Q: What does HSE06 give for Ba3O4Zn (Pnma, #62)?
A: The calculated E_gap is 3.8 eV.

Q: What does r2SCAN give for Ga3La3Ni2 (Cmcm, #63)?
A: The calculated E_gap is 0.0 eV.

Q: What does HSE06 give for Ti2VO5 (C2/c)?
A: The calculated E_gap is 0.9 eV.

Task: estimate the HSE06 result for Ag3LiO2 (Ibam, #72).
Answer: calculated E_gap 1.9 eV

Task: estimate the HSE06 with spin-orbit coupling result for AsInSe (Pnma, #62).
Answer: calculated E_gap 1.2 eV

Q: What does HSE06 give for Ca2Nb2O7 (P2_1/c, #14)?
A: The calculated E_gap is 6.0 eV.
Experiment gives Ca2Nb2O7 (phase not stated) a band gap of 4.3 eV (powder).

Q: What does HSE06 give for AuCs3Ge4 (Pmmn, #59)?
A: The calculated E_gap is 1.3 eV.

Task: estimate the HSE06 result for GeIrTe (Pbca, #61).
Answer: calculated E_gap 1.0 eV

Q: What does r2SCAN give for NiSSn (P2_13, #198)?
A: The calculated E_gap is 0.0 eV.

Q: What does r2SCAN give for Ti6Co7Ga16 (I4/mmm)?
A: The calculated E_gap is 0.0 eV.

Q: What does HSE06 give for Zr15MoO32 (P1)?
A: The calculated E_gap is 3.1 eV.

Q: What does r2SCAN+rVV10 give for Ba3Bi5 (Cmcm, #63)?
A: The calculated E_gap is 0.0 eV.

Q: What does r2SCAN give for BiScSe (P4/nmm, #129)?
A: The calculated E_gap is 0.0 eV.

Task: estimate the DD-RSH-CAM with spin-orbit coupling result for CaH4Rb2 (I4/mmm, #139).
Answer: calculated E_gap 6.2 eV

Task: estimate the r2SCAN result for La23ZrAl72 (P-6m2).
Answer: calculated E_gap 0.0 eV

Q: What does r2SCAN+rVV10 give for BaO6SnSrZr (P4/nmm, #129)?
A: The calculated E_gap is 3.3 eV.

Task: estimate the HSE06 result for CMgN2 (R-3m, #166).
Answer: calculated E_gap 5.0 eV

Task: estimate the HSE06 result for Cu2S3SeSnZn (P1, #1).
Answer: calculated E_gap 1.2 eV

Task: estimate the GW (G0W0@HSE06) result for CuBS2 (I-42d) (start: HSE06).
Answer: calculated E_gap 2.9 eV
In experiments on CuBS2 (I-42d), the optical gap is 3.61 eV (at an unstated temperature, by diffuse reflectance, on a powder).

Task: estimate the DD-r2SCANH with spin-orbit coupling result for CsAg3Se2 (C2/m).
Answer: calculated E_gap 1.2 eV

Task: estimate the B3LYP result for ordered Cd0.125Zn1.875GaO2N (P1, #1).
Answer: calculated E_gap 2.8 eV

Q: What does DD-r2SCANH with spin-orbit coupling give for Bi2O13P4 (C2/c, #15)?
A: The calculated E_gap is 7.0 eV.

Task: estimate the HSE06 result for CaLi2O4Ti (I-42m, #121).
Answer: calculated E_gap 6.4 eV

Task: estimate the HSE06 result for GeS6Si2 (I-42d, #122).
Answer: calculated E_gap 3.9 eV